With HSE06+D3, we obtain for C9H8BrNO2 (P-1) (at 2 GPa) a computed band-gap energy of 2.6 eV.

Experiment gives unstrained P (black phosphorus, Cmce) a band gap of 0.31 eV (single crystal, literature experiment). Calculations on rhombohedral P (-1% biaxial strain in the (0001) plane) with r²SCAN+D3(BJ) yield a computed band-gap energy of 0.0 eV.

With DFT (LDA), we obtain for WMoSSe2Te (P3m1) (remark: doubtful: the smearing may have much effect on the result) a computed band-gap energy of 0.2 eV.

With evGW@r²SCAN, we obtain for CdGaAlSe2TeS (P1) a computed band-gap energy of 2.9 eV.

Calculations on TiNb3Co7Cu (R3m) with AM05 yield a computed band-gap energy of 0.0 eV.

With DFT-PBEsol, we obtain for CdHgZn2Te4 (Pm) (-2.4% biaxial strain in the (001) plane) a computed band-gap energy of 0.4 eV.

With r²SCAN-L, we obtain for ZnPbO3 (R3c) (on the lattice of ZnMoO3) (remark: doubtful: so small a gap may close between the k-points) a computed band-gap energy of 0.0 eV.

Calculations on C7H5NTe5 (P-1) with r²SCAN+D4 (remark: doubtful: the cells may differ in a second way, such as a distortion that only some of them made, so their differences needn't come from the stated change) yield a computed band-gap energy of 0.3 eV.

With PBEsol+DMFT, we obtain for Ni2SnSb (Amm2) a computed band-gap energy of 0.0 eV.

With r²SCAN0, we obtain for stannite-type Cu2HgSiTe4 (at 3 GPa) (remark: doubtful: the k-points may have missed a band edge, or a crossing of bands) a computed band-gap energy of 1.8 eV.

With DFT-r2SCAN, we obtain for BaSrBi2O6 (Cm) a computed band-gap energy of 0.4 eV.

Calculations on Ta5Rh (Cmmm) (+2% uniaxial strain along [100]) with DFT-HSE06 yield a computed band-gap energy of 0.0 eV.

With B3PW91, we obtain for B4BiAsSb2 (Amm2) (-1.6% biaxial strain in the (001) plane) a computed band-gap energy of 1.4 eV.

With DFT-HSE06, we obtain for LiZn2GaS4 (I-42m) (-1.6% biaxial strain in the (100) plane) a computed band-gap energy of 3.8 eV.

With LDA (VWN), we obtain for Ru3Ga (Fm-3m) (on the lattice of Co3Ga) a computed band-gap energy of 0.0 eV.

With DFT-PBEsol, we obtain for Y4PSe2O (P2/m) a computed band-gap energy of 0.0 eV.

With HSE12, we obtain for CoNi (Pmma) a computed band-gap energy of 0.0 eV.

Calculations on SnCd2S2Se (I4mm) (+1.5% biaxial strain in the (110) plane, other dimensions held) with DFT (LDA) yield a computed band-gap energy of 0.0 eV.

With DFT-HSE06, we obtain for K2MnF5 (P4/mmm) (remark: not the ground state) a computed band-gap energy of 2.7 eV.

Calculations on Sn2Pb2SeTe3 (P3m1) with DFT-HSE06 yield a computed band-gap energy of 0.5 eV.

With DFT-r2SCAN, we obtain for PdIn3 (Pmmn) (on the lattice of PdSn3) a computed band-gap energy of 0.0 eV.

Calculations on Zr2C (P-3m1) with MS2 yield a computed band-gap energy of 0.0 eV.

Calculations on Au3Pd4 (I4/mmm) with DFT-HSE06 yield a computed band-gap energy of 0.0 eV.

Calculations on ZrTiTe4 (P2/m) (+2.4% biaxial strain in the (100) plane, other dimensions held) with HSE06+D3(BJ) yield a computed band-gap energy of 0.0 eV.